DFT results

| Crystal | Symmetry | System | Theory | Remark | Result | experiment |
|---|---|---|---|---|---|---|
| GdCuO2 (gadolinium copper oxide) | #194 | - | r2SCANh | - | largest on-site spin moment 6.771 μB | - |
| low quartz (silicon(IV) oxide) | - | - | HSE06@PBE | - | computed direct band gap 7.969 eV | SiO2 (P42/mnm): optical gap 8.75 eV (single crystal, 290 K, optical absorption threshold) |
| CrBrI2 | #40 | - | optPBE-vdW | not the ground state | largest on-site spin moment 2.991 μB | - |
| La-Os-Ru-Ni compound La2OsRu2Ni | #12 | - | r²SCAN | - | D(E) averaged from about 0.2 eV below to about 0.2 eV above EF 0.621 states/eV per atom | - |
| CH7P7O4 | #7 | (100)-plane biaxial strain: +2%, cell clamped out of plane | rVV10 | - | strain-induced change in total energy 1.093 meV/atom; mean biaxial stress (tension positive) 0.568 GPa | - |
| OsBaGeO6 | #162 | - | HSE | - | computed bandgap 0.00 eV | - |
| cubic perovskite strontium ferrate(IV) | - | parallel spin alignment | GGA-PBEsol | - | mean atomic volume 10.9 A^3/atom | - |
| Sr2Mg2ZnGa3Si4 | Cm | - | GGA-PBEsol | - | K0 54 GPa | - |
| Ag2SrO2 (silver strontium oxide) | #164 | - | mBEEF | - | formation energy -1.17 eV atom⁻¹ | - |
| PbSbSe2I | #12 | - | HSE | - | computed bandgap 1.34 eV | - |
| Ag3BiO6 | Cmmm | - | r²SCAN | - | D(E) averaged from about 0.2 eV below to about 0.2 eV above EF 0.780 states/eV per atom | - |
| Mn2SbBi | #166 | same cell size and shape as Sc2SbBi | optB88-vdW | - | total magnetic moment per atom 2.01 μB/atom | - |
| C6Cl8O4 | #2 | at a pressure of 3 GPa | LDA | - | average electron effective mass 4.31 m₀ | - |
| Ti-W-Ni-Al compound TiWNiAl5 | #3 | uniaxially strained by +3% along [010], zero transverse strain | PET-OMat-S (machine-learned potential) | - | strain-induced change in total energy 11.04 meV/atom; uniaxial normal stress (compression negative) 7.558 GPa | - |
| LaPt2Ni | P4/mmm | - | LDA | - | formation energy -0.58 eV atom⁻¹ | - |
| InGaMgO4 (indium gallium magnesium oxide) | #160 | - | r²SCAN | - | average electron effective mass 0.27 m₀ | - |
| BiSbSe3 | #12 | - | evGW@r2SCAN | - | computed direct band gap 1.111 eV | - |
| Ni2AgSn | Ama2 | at 4 GPa | SevenNet-l3i5 (machine-learned potential) | - | mean atomic volume 14.6 A^3/atom | - |
| YAuTe2 | P-3m1 | - | r²SCAN | doubtful: the gap is so narrow that the bands may be inverted | reciprocal of the direction-averaged inverse hole effective mass 0.191 m₀ | - |
| In2AlSb3 | Cmmm | - | HSE | doubtful: it includes the strain energy of another functional's geometry | formation energy 0.03 eV atom⁻¹ | - |
| C2H12F6N6Ti | #12 | (001)-plane biaxial strain: +2.4%, cell clamped out of plane | G0W0+BSE | - | refractive index at λ = 589 nm from the Bethe–Salpeter equation 1.459 | - |
| GeO2 (germanium(IV) oxide) | #87 | - | GGA-PBEsol | doubtful | reciprocal of the direction-averaged inverse hole effective mass 4.880 m₀ | - |
| FePd6Sb | P4/mmm | +3% biaxial strain in the (001) plane | LDA | - | total magnetic moment per atom 0.54 μB/atom | - |
| Pb6SSe4Te | P3m1 | +2.4% biaxial strain in the (0001) plane, other dimensions held | SevenNet-0 (machine-learned potential) | - | strain-induced change in total energy 9.305 meV/atom; mean biaxial stress (tension positive) 1.993 GPa | - |
| Mn3Cr5Fe3Si5 (manganese chromium iron silicide) | #160 | biaxially strained by +1.5% in the (0001) plane | GGA-PBEsol | doubtful | computed bandgap 0.00 eV | - |
| Sr3Lu4O9 (strontium lutetium oxide) | #146 | - | HSE | - | computed direct band gap 4.992 eV | - |
| AgCu2Sb4 (silver copper antimonide) | #166 | - | GGA-PBEsol | - | C44 14.66 GPa; VRH Poisson's ratio 0.431; polycrystalline P-wave velocity 3.454 km/s; transverse sound velocity vt of the polycrystalline aggregate 1.204 km/s; θD from elastic constants 145.9 K | - |
| La-W compound La2W | #139 | - | PET-MAD-S 1.6 (machine-learned potential) | - | C11 76.37 GPa; C12 25.87 GPa; C13 18.54 GPa; C33 99.23 GPa; C44 -2.88 GPa | - |
| Zr-Cr-W compound ZrCrW | #115 | - | GGA-PBEsol | - | formation energy -0.06 eV atom⁻¹ | - |
| Ti5Al3C | P63/mcm | - | r²SCAN | - | crystallographic density Dx 4.019 g cm⁻³; mean nearest-neighbor separation 2.446 Å; cell parameter a 7.747 Å; c lattice constant 5.284 Å; average distance from the Ti site to the atoms in its nearest-neighbour shell 2.541 Å | - |
| LaMnGe (lanthanum manganese germanide) | #59 | +−+− spin arrangement | HSE | doubtful: it includes the strain energy of another functional's geometry | ΔE vs. the calculation with initially parallel spins -485.7 meV per Mn atom | - |
| Fe-Co-Pd compound Fe4Co3Pd | #139 | - | r²SCAN | - | total magnetic moment per atom 2.17 μB/atom | - |